compound	space group	system	method	result	expt.
Al4Zr2C5	C2/m	Sc substituting for Zr, 1 in 6	r2SCAN meta-GGA	lattice parameter along the a axis 5.790 Å; unit-cell parameter b 3.342 Å; lattice constant c 13.78 Å; average bond length at the dopant site (6 nearest neighbors) 2.386 Å; lattice volume change on a per-atom basis -0.108 %	-
InAl5As6	P-4m2	Se substituting for As (site 2 of 3), 1 in 12	r2SCAN meta-GGA	lattice parameter along the a axis 4.075 Å; lattice constant c 17.16 Å; average bond length at the dopant site (4 nearest neighbors) 2.539 Å; lattice volume change on a per-atom basis 0.142 %	-
CoC<sub>4</sub>N<sub>2</sub>H<sub>4</sub>Cl<sub>2</sub>	-	carbon-site phosphorus (PC) in a sheet, 1/8 substitution	r2SCAN meta-GGA	lattice parameter along the a axis 3.618 Å; unit-cell parameter b 6.729 Å; distance between the outermost atomic planes 4.462 Å; ⟨d<sub>NN</sub>⟩ at the dopant site 1.414 Å; areal strain based on area per atom -1.804 %	-
Sn4Ge3Si3	Cm	-	r2SCAN meta-GGA	lattice parameter along the a axis 7.290 Å; unit-cell parameter b 4.216 Å; lattice constant c 17.50 Å	-
ordered Hf<sub>0.5</sub>Ti<sub>0.5</sub>N	P-3m1, no. 164	hafnium-site tantalum (TaHf) (site 2 of 2), with 11.1% tantalum	r2SCAN meta-GGA	lattice parameter along the a axis 3.101 Å; lattice constant c 15.14 Å; average bond length at the dopant site (6 nearest neighbors) 2.258 Å; lattice volume change on a per-atom basis -0.398 %	-
CdCN2	R-3m	Al substituting for C, 1 in 16	r2SCAN meta-GGA	lattice parameter along the a axis 3.548 Å; lattice constant c 14.76 Å; average bond length at the dopant site (2 nearest neighbors) 1.711 Å; lattice volume change on a per-atom basis 1.458 %	-
ordered Zr<sub>0.75</sub>Ti<sub>0.25</sub>N	I4/mmm, no. 139	nitrogen-site carbon (CN) (next to 1 Ti and 5 Zr), 1/16 substitution	r2SCAN meta-GGA	lattice parameter along the a axis 4.526 Å; lattice constant c 9.038 Å; average bond length at the dopant site (6 nearest neighbors) 2.237 Å; lattice volume change on a per-atom basis 0.576 %	-
Zr<sub>3</sub>Ni<sub>2</sub>Ge<sub>4</sub>	C2/m, no. 12	-	r2SCAN meta-GGA	lattice parameter along the a axis 10.08 Å; unit-cell parameter b 3.999 Å; lattice constant c 7.742 Å	-
tetragonal perovskite RuSrO<sub>3</sub>	I4/mcm, no. 140	ruthenium-site palladium (PdRu), 1/8 substitution	r2SCAN meta-GGA	lattice parameter along the a axis 5.495 Å; lattice constant c 8.106 Å; average bond length at the dopant site (6 nearest neighbors) 2.088 Å; lattice volume change on a per-atom basis 0.893 %	-
HfTe<sub>5</sub>	Cmcm, no. 63	hafnium-site lead (PbHf), 1/6 substitution	rVV10	lattice parameter along the a axis 4.099 Å; unit-cell parameter b 14.97 Å; lattice constant c 13.89 Å; average bond length at the dopant site (8 nearest neighbors) 3.301 Å; lattice volume change on a per-atom basis 2.939 %	-
AgPt<sub>2</sub>Se<sub>4</sub>	P2/m, no. 10	selenium-site bromine (BrSe) (next to 1 Ag and 3 Pt), 1/16 substitution	r2SCAN meta-GGA	lattice parameter along the a axis 6.577 Å; unit-cell parameter b 7.514 Å; lattice constant c 7.194 Å; average bond length at the dopant site (4 nearest neighbors) 2.671 Å; lattice volume change on a per-atom basis 1.004 %	-
Cu<sub>3</sub>Ag<sub>3</sub>Co<sub>2</sub>	R-3m, no. 166	-	DFT (PBEsol)	lattice parameter along the a axis 2.663 Å; lattice constant c 51.90 Å	-
TiGe3O8	Pmmm	-	r2SCAN meta-GGA	lattice parameter along the a axis 2.881 Å; unit-cell parameter b 6.316 Å; lattice constant c 6.336 Å	-
Sn<sub>4</sub>MoNb	I4/mcm, no. 140	-	r2SCAN meta-GGA	lattice parameter along the a axis 6.833 Å; lattice constant c 11.22 Å	-
Ag<sub>2</sub>SO<sub>3</sub>	P2<sub>1</sub>/c, no. 14	-	r2SCAN meta-GGA	lattice parameter along the a axis 4.602 Å; unit-cell parameter b 8.009 Å; lattice constant c 10.27 Å	a = 4.651, b = 7.891, c = 11.173 Å (diffraction, on the paper's own axes)
CuCNS	P63mc	Hf substituting for Cu, 1 in 8	HSE06 hybrid DFT	lattice parameter along the a axis 3.901 Å; lattice constant c 11.13 Å; ⟨d<sub>NN</sub>⟩ at the dopant site 2.073 Å; lattice volume change on a per-atom basis 2.159 %	-
AlGa<sub>3</sub>N<sub>3</sub>P	Pm, no. 6	gallium-site silicon (SiGa) (site 1 of 3), 1/12 substitution	r2SCAN meta-GGA	lattice parameter along the a axis 5.398 Å; unit-cell parameter b 3.323 Å; lattice constant c 5.824 Å; average bond length at the dopant site (4 nearest neighbors) 1.898 Å; lattice volume change on a per-atom basis -0.097 %	-
Hg<sub>3</sub>PI<sub>3</sub>	Pm, no. 6	mercury-site thallium (TlHg) (2-fold site), 1/12 substitution	r2SCAN meta-GGA	lattice parameter along the a axis 7.554 Å; unit-cell parameter b 4.551 Å; lattice constant c 7.483 Å; ⟨d<sub>NN</sub>⟩ at the dopant site 2.839 Å; lattice volume change on a per-atom basis 0.370 %	-
Mn2AgAl3	P4/mmm	-	r2SCAN meta-GGA	lattice parameter along the a axis 2.767 Å; lattice constant c 11.25 Å	-
Sc<sub>2</sub>Ba<sub>2</sub>O<sub>5</sub>	P4/mmm, no. 123	barium-site yttrium (YBa) (8-fold site), 1/8 substitution	r2SCAN meta-GGA	lattice parameter along the a axis 4.126 Å; lattice constant c 8.060 Å; average bond length at the dopant site (8 nearest neighbors) 2.497 Å; lattice volume change on a per-atom basis -3.272 %	-
CuPt<sub>6</sub>Hf	P4/mmm, no. 123	copper-site zinc (ZnCu), 1/4 substitution	r2SCAN meta-GGA	lattice parameter along the a axis 3.955 Å; lattice constant c 7.823 Å; average bond length at the dopant site (12 nearest neighbors) 2.773 Å; lattice volume change on a per-atom basis 0.255 %	-
Al<sub>3</sub>RhCa<sub>2</sub>	P6<sub>3</sub>/mmc, no. 194	-	r2SCAN meta-GGA	lattice parameter along the a axis 5.572 Å; lattice constant c 8.787 Å	-
AuCs<sub>5</sub>O<sub>2</sub>Se	P4/mmm, no. 123	gold-site lead (PbAu), 1/4 substitution	r2SCAN meta-GGA	lattice parameter along the a axis 5.926 Å; lattice constant c 9.675 Å; average bond length at the dopant site (2 nearest neighbors) 2.143 Å; lattice volume change on a per-atom basis 0.632 %	-
Al<sub>2</sub>Co<sub>3</sub>Ti	P4/mmm, no. 123	-	DFT (PBEsol)	lattice parameter along the a axis 2.902 Å; lattice constant c 8.427 Å; ρ 6.519 g cm⁻³; average distance from each atom to its closest neighbor 2.476 Å; shortest interatomic contact 2.468 Å	-